First-principles data

orthorhombic Ta2O5 (space group Pmm2), +2% biaxial strain in the (001) plane
functional: HSE06@PBE
calculated lowest direct bandgap: 4.239 eV
experiment: unstrained Ta2O5 (Amm2): band gap 4.0 eV (powder, diffuse reflectance)

trigonal Sn3S4Se2 (space group P-3m1), P-3m1 order with 33% unlike pairs
functional: PBE0@PBE
calculated lowest direct bandgap: 2.564 eV

monoclinic ordered CdS0.25Se0.5Te0.25 (space group Pm)
functional: TASK
calculated Eg: 1.57 eV

vacancy-ordered double perovskite K2TiCl6, -1.6% uniaxial strain along [110]
functional: DFT (PBEsol)
calculated lowest direct bandgap: 2.013 eV

MgZnSi2O6 (space group R3)
functional: SevenNet-l3i5 (machine-learned potential)
Hill-averaged shear modulus GH: 91.51 GPa
modulus of elasticity (Hill average): 235.8 GPa
C11: 398.0 GPa
C12: 151.3 GPa
C13: 73.89 GPa
C33: 308.9 GPa

monoclinic RbNiSO4 (space group P2_1)
functional: PBE+U
volume per atom: 16.9 A^3/atom

cubic CaZrO3
functional: WC
electron effective mass m*: 0.49 mₑ

L10 NiFe, +1.5% uniaxial strain along [001], other dimensions held
functional: DFT (PBE)
electronic density of states near the Fermi level (within about 0.2 eV): 0.645 states/eV per atom
average band velocity magnitude at EF: 4.630 10⁵ m/s
spin polarization around the Fermi energy: -46.67 %
maximum local spin moment: 2.675 μB
strain energy: 2.096 meV/atom
uniaxial stress σ (positive in tension): 4.184 GPa
experiment: unstrained NiFe (alloy, Fm-3m): ordered moment 2.6 μB (for Fe, neutron diffuse scattering)

tetragonal NbN (space group I4_1md), +1% biaxial strain in the (100) plane
functional: DFT (PBE)
calculated Eg: 0.30 eV
experiment: unstrained NbN (phase not stated): band gap 0 eV (a metal, no gap)

hexagonal TiRuAs (space group P-62m), at 2 GPa
functional: DFT (PBEsol)
cell parameter a: 6.364 Å
c-axis length: 3.738 Å
density: 8.508 g cm⁻³
⟨dNN⟩: 2.512 Å
average of the 9 shortest interatomic distances from the As site: 2.569 Å

orthorhombic WMoIrPt (space group Pmm2), +2% uniaxial strain along [001]
functional: DFT (PBE)
electronic density of states near the Fermi level (within about 0.2 eV): 0.527 states/eV per atom
average band velocity magnitude at EF: 5.196 10⁵ m/s
uniaxial stress σ (positive in tension): 8.469 GPa

tetragonal Eu3In2O5F2 (space group I4/mmm)
functional: SevenNet-l3i5 (machine-learned potential)
Hill-averaged shear modulus GH: 33.71 GPa
modulus of elasticity (Hill average): 91.47 GPa
C11: 151.7 GPa
C12: 99.99 GPa
C13: 75.89 GPa
C33: 152.3 GPa

trigonal AgCuAl (space group P3m1), at 9 GPa
functional: r2SCAN meta-GGA
volume per atom: 13.8 A^3/atom

tetragonal NdZnSbO (space group P4/nmm), +1.5% biaxial strain in the (001) plane
functional: MACE-MPA-0 (machine-learned potential)
volume per atom: 21.4 A^3/atom

rhombohedral Tl3SbS3 (space group R3m)
functional: rSCAN
calculated lowest direct bandgap: 1.822 eV

tetragonal MgSnO2 (space group P4mm)
functional: DFT-LDA
E_f: -2.08 eV per atom